Calculated properties

DFT-PBEsol predicts that a neutral Ge vacancy in Ti5Ge2Sb (I4/mcm, tetragonal) (supercell size: 32 atoms) (remark: doubtful: it relaxed to a cell whose proportions differ from the given one's by over 8%) has an electronic DOS in a window of about ±0.4 eV centered on the Fermi energy of 1.049 states/eV per atom.
DFT (r2SCAN) predicts that a neutral Ru vacancy in HfRu3C (Pm-3m) (40-atom cell) has an electronic DOS in a window of about ±0.4 eV centered on the Fermi energy of 0.331 states/eV per atom.
DFT (LDA) gives Ir2Si (Pnma, orthorhombic) an electronic DOS in a window of about ±0.4 eV centered on the Fermi energy of 0.500 states/eV per atom.
GAM gives neutral antisite Ni on the Pd sublattice (next to 4 Ni, 4 Pd and 4 Sn) in Pd3Ni3Sn2 (Pmmm, orthorhombic) (supercell size: 32 atoms) an electronic DOS in a window of about ±0.4 eV centered on the Fermi energy of 0.846 states/eV per atom.
r²SCAN+SOC predicts that a neutral Sr vacancy (next to 7 Cu and 6 Sr) in Sr4Cu3Ga (Pmm2, orthorhombic) (supercell size: 32 atoms) has an electronic DOS in a window of about ±0.4 eV centered on the Fermi energy of 0.634 states/eV per atom.
DFT-PBEsol predicts that a S-on-N substitution in Hf2InN (R-3m, rhombohedral) (sublattice concentration 1/7) has an electronic DOS in a window of about ±0.4 eV centered on the Fermi energy of 0.386 states/eV per atom.
DFT-PBEsol gives a Hf-on-Lu substitution in Lu4NiGa12 (Im-3m, cubic) (sublattice concentration 1/8) an electronic DOS in a window of about ±0.4 eV centered on the Fermi energy of 0.285 states/eV per atom.
DFT (LDA) gives Ti2C (Pnma) an electronic DOS in a window of about ±0.4 eV centered on the Fermi energy of 0.728 states/eV per atom.
hybrid DFT (HSE06) predicts that a Ta-on-W substitution in WTi2SiC4 (P3m1, trigonal) (sublattice concentration 1/4) has an electronic DOS in a window of about ±0.4 eV centered on the Fermi energy of 0.168 states/eV per atom.
hybrid DFT (HSE06) predicts that a Ni-on-Pd substitution in LaPdAl11 (C2/m, monoclinic) (sublattice concentration 1/4) has an electronic DOS in a window of about ±0.4 eV centered on the Fermi energy of 0.375 states/eV per atom.
DFT (r2SCAN) gives Fe5Ir4 (I4/mmm) (remark: not the ground state) an electronic DOS in a window of about ±0.4 eV centered on the Fermi energy of 0.916 states/eV per atom, a DOS spin polarization near E_F of -6.23 %, a G_VRH of 90.83 GPa, a VRH-averaged elastic modulus E of 240.4 GPa, a c11 of 348.6 GPa and a c12 of 131.7 GPa.
DFT-PBEsol predicts that V5Mo (Cmmm, orthorhombic) has an electronic DOS in a window of about ±0.4 eV centered on the Fermi energy of 1.364 states/eV per atom.
hybrid DFT (HSE06) predicts that rocksalt ZnSe has an electronic DOS in a window of about ±0.4 eV centered on the Fermi energy of 0.217 states/eV per atom, a G_VRH of 43.25 GPa, a VRH-averaged elastic modulus E of 109.8 GPa, a c11 of 129.9 GPa, a c12 of 53.88 GPa and a c44 of 47.13 GPa. Measurements on ZnSe (F-43m) find a shear modulus of 29.1 GPa and a Young's modulus of 70.3 GPa.
hybrid DFT (HSE06) predicts that Co6HfTi2Si6 (Fmmm, orthorhombic) has an electronic DOS in a window of about ±0.4 eV centered on the Fermi energy of 0.328 states/eV per atom.
DFT (LDA) predicts that Ge substituting for Al (next to 2 Ag and 10 Al) in Ag5Al6 (C2/m) (1 in 18) has an electronic DOS in a window of about ±0.4 eV centered on the Fermi energy of 0.296 states/eV per atom.
r²SCAN+rVV10 predicts that a neutral Pd vacancy (site 4 of 5) in CrPd14Te (P4/mmm, tetragonal) (supercell size: 32 atoms) has an electronic DOS in a window of about ±0.4 eV centered on the Fermi energy of 1.117 states/eV per atom, a DOS spin polarization near E_F of 21.63 % and a maximum spin magnetic moment on a single atom of 3.481 Bohr magnetons.